Simulation summary

Q: What does GGA-PBEsol give for RuFe2Pt (P4/mmm)?
A: The formation energy is -0.01 eV per atom.

Task: estimate the PBE+D3(BJ) result for WTaS4 (P-3m1, No. 164).
Answer: formation energy -1.04 eV per atom

Q: What does PBE+rVV10L give for Cd5BeS3Se3 (P3m1, No. 156) (remark: doubtful: it includes the strain energy of another functional's geometry)?
A: The formation energy is -0.60 eV per atom.

Q: What does r²SCAN give for HfZr2N3 (I4/mmm, No. 139) (remark: doubtful: it includes the strain energy of another functional's geometry)?
A: The formation energy is -1.99 eV per atom.

Experimentally, Nb5Si3 (I4/mcm) has a formation enthalpy of -516 kJ/mol (give or take 0.025, at 298 K).
Q: What does r²SCAN give for Nb5Si3 (P63/mcm, No. 193) (remark: doubtful: it includes the strain energy of another functional's geometry)?
A: The formation energy is -0.63 eV per atom.

Task: estimate the PW91 result for YAlPAs (Pmm2).
Answer: formation energy -0.72 eV per atom

Task: estimate the LDA result for GaAl2N3 (P3m1, No. 156) (remark: doubtful: it includes the strain energy of another functional's geometry).
Answer: formation energy -1.44 eV per atom

Q: What does GGA-PBE give for PbSi5N8 (Pm, No. 6) (remark: doubtful: it includes the strain energy of another functional's geometry)?
A: The formation energy is -0.65 eV per atom.